Calculated properties

GGA-PBEsol gives NbHf$_{2}$TiO$_{8}$ [P2, no. 3] (+0.75% [010] uniaxial strain) a volume per atom of 13.0 Å^3/atom.
GGA-PBE gives ordered Cd$_{0.5}$Hg$_{0.5}$Se [P$\bar{4}$m2, no. 115] a volume per atom of 30.5 Å^3/atom.
PW91 gives epsilon-tantalum nitride [P$\bar{6}$2m, no. 189] a volume per atom of 11.5 Å^3/atom. Experimentally, TaN (P-62m) has a volume of 11.34 Å³/atom (diffraction).
PBE+U gives Nb$_{2}$CrRbO$_{7}$ [Pmc2$_{1}$, no. 26] a volume per atom of 14.2 Å^3/atom.
GGA-PBE gives ordered Mg$_{0.75}$Zn$_{0.25}$O [R$\bar{3}$m, no. 166] a volume per atom of 9.8 Å^3/atom.
GGA-PBE predicts that K4CrPtF12 [R-3m] (+0.5% biaxial strain in the (0001) plane) has a volume per atom of 17.0 Å^3/atom.
r2SCAN+D4 predicts that Ga$_{2}$In$_{3}$P$_{3}$As$_{2}$ [R3m, no. 160] has a volume per atom of 24.3 Å^3/atom.
PET-OMat-S (machine-learned potential) gives tantalum pentoxide [Pmm2, no. 25] (+2% (001) biaxial strain) a volume per atom of 13.2 Å^3/atom. Experiment gives unstrained Ta2O5 (Pmmm) a volume of 12.73 Å³/atom (diffraction).
GGA-PBEsol predicts that GaAlSc$_{2}$Mg$_{2}$O$_{8}$ [Pm, no. 6] has a volume per atom of 11.0 Å^3/atom.
PET-OMat-S (machine-learned potential) gives Cd2EuAs2 [P-3m1, trigonal] a volume per atom of 25.6 Å^3/atom.
PBE+D3 gives Cs$_{2}$FCl [R$\bar{3}$m, no. 166] (+1.2% (0001) biaxial strain) a volume per atom of 36.5 Å^3/atom.
GGA-PBE gives Na2CaOF2 [P4/mmm] (+0.5% biaxial strain in the (001) plane) a volume per atom of 17.1 Å^3/atom.